{"compound": "ThUSi", "space_group": "P21/m, #11", "method": "r2SCAN", "calculated E_gap [eV]": 0.00}
{"compound": "Si: silicon with 2 B added and 4 Si removed, in charge state −1, structure e073df", "method": "PBEsol", "energy relative to the starting structure [eV]": -0.11}
{"compound": "BiCd2O2(PO4)", "space_group": "Pnma, #62", "method": "r2SCAN", "E_f [eV atom⁻¹]": -1.79}
{"compound": "chalcopyrite CdSiAs2", "space_group": "I-42d", "method": "HSE06+D3", "E_f [eV atom⁻¹]": -0.15, "measured": "formation enthalpy = -74.5 kJ/mol"}
{"compound": "GaSb grown at 700 °C (anion share 0.6) with Be at a doping level of 10^20.56 cm⁻³", "method": "r2SCAN", "acceptor transition level relative to the VBM [eV]": 0.00997, "solid solubility as log10(atoms/cm³)": 20.46}
{"compound": "cadmium(II) chloride", "space_group": "R-3m, #166", "method": "a hybrid's calculation of manganese's light (HSE06 ΔSCF on r2SCAN+U's structure, scaled to measurement)", "emission energy Eem of Mn²⁺ [eV]": 1.89}
{"compound": "DyNiGe2(111) surface", "space_group": "Cmcm, #63", "system": "without spin polarization", "method": "r2SCAN", "work function [eV]": 3.96}
{"compound": "4H-SiC crystal grown in hydrogen (10^−1 bar, 1900 °C, anion share 1) with Al incorporated at 10^19 cm⁻³", "method": "r2SCAN", "remark": "hydrogen from H2 or its compound with the anion, whichever gives it the lower chemical potential", "log10 of the p-type carrier density in 1/cm³": 18.25, "acceptor transition level relative to the VBM [eV]": 0.160, "base-10 logarithm of the compensating charge per cubic centimeter": 13.12, "supersaturation of the dopant [eV]": -1.15}
{"compound": "LaAuAl3(103) surface", "space_group": "I4mm, #107", "method": "PBE", "surface energy γ [J m-2]": 1.24}
{"compound": "Gd3Y2Pt2Sb", "space_group": "I-42m, #121", "method": "r2SCAN", "remark": "the magnetic order is undecided", "largest atom-resolved magnetic moment [Bohr magnetons]": 7.19, "saturation magnetisation μ_0M_s [T]": 1.27, "magnitude of the spin polarisation P at the Fermi energy [%]": 11, "lowest energy among non-FM spin configurations, referenced to FM [meV per magnetic atom]": 4}
{"compound": "antiperovskite Li3OI", "method": "evGW0 from r2SCAN", "minimum direct band gap (evGW0) [eV]": 6.41}
{"compound": "Tl2Cd3Cl8", "space_group": "R-3m, #166", "system": "In substituting for Cd (In_Cd)", "method": "the study of a defect (r2SCAN+rVV10, against HSE06's band edges)", "E_form (mid-gap Fermi level, growth conditions favoring the defect) [eV]": 0.08}
{"compound": "CsAsO3", "space_group": "R-3, #148", "method": "DD-RSH-CAM", "calculated DD-RSH-CAM band gap [eV]": 6.45}
{"compound": "delafossite silver cobaltite", "space_group": "R-3m, #166", "method": "r2SCAN+rVV10", "magnetization M [μB per atom]": 0.00}
{"compound": "TlI2", "space_group": "P-3m1, #164", "method": "r2SCAN+rVV10", "volume [Å³/atom]": 38.6}
{"compound": "solid solution of 35 mol% SnS in SnSe, Na-doped at a level of 10^19.86 cm⁻³, after growth at 480 °C with anion share 1", "method": "r2SCAN", "remark": "in holes, at the solubility limit", "log₁₀(doping limit/cm⁻³)": 20.39}